BeZn2S3 in P3m1 / GGA-PBEsol / calculated max. energy gap near EF 2.744 eV / calculated HOMO-LUMO gap 2.744 eV
ZnWO4 in C2/c / rVV10 / volume 12.4 Å³ per atom [experimental value: ZnWO4 (P2/c): volume = 11.07 Å³/atom (293 K, diffraction)]
Cd3HgS4 in Amm2, Ag substituting for Hg, 1 in 4 / MACE-MPA-0 (machine-learned potential) / substitutional energy 0.38 eV
ordered Na0.5Li0.5Cl in P4/mmm, (110)-oriented surface, 13.4 Å film / GGA-PBE / IP 6.70 eV
ordered Sc0.8Al0.2N in Immm / PET-OMAD-S (machine-learned potential) (remark: without LO-TO splitting) / highest optical phonon frequency at Γ 696 1/cm
SnSSe in C2/m, sheet, 1 layer / PBE+D3(BJ) / conduction band minimum below the vacuum level 5.28 eV
SrAg2AlSb in I4mm, (100)-oriented surface, 4.4 Å film / DFT-LDA / mean NN distance 2.707 Å / slab thickness d between the centres of the outermost atoms 3.301 Å / minimum distance between any two atoms 2.556 Å
rock salt ScSe in Fm-3m, (001)-oriented surface, 16.2 Å film / GGA-PBEsol / E_vac − EF 3.30 eV
Pt4Au in C2/m / GGA-PBEsol / volume 15.4 Å³ per atom
rock salt LaSb, (001)-oriented surface, 9.8 Å film / MACE-MPA-0 (machine-learned potential) / surface formation energy 0.48 J/m²
Zr3Te2S in R32, neutral Te vacancy defect, 24-atom cell, from the pure elements / r2SCAN+rVV10 (remark: doubtful: the reference from which the result counts may be unsound) / defect formation enthalpy ΔHf 4.13 eV
TiSnO4 in I-4m2, (100)-oriented surface, 3.8 Å film / HSE03 / calculated E_gap 4.32 eV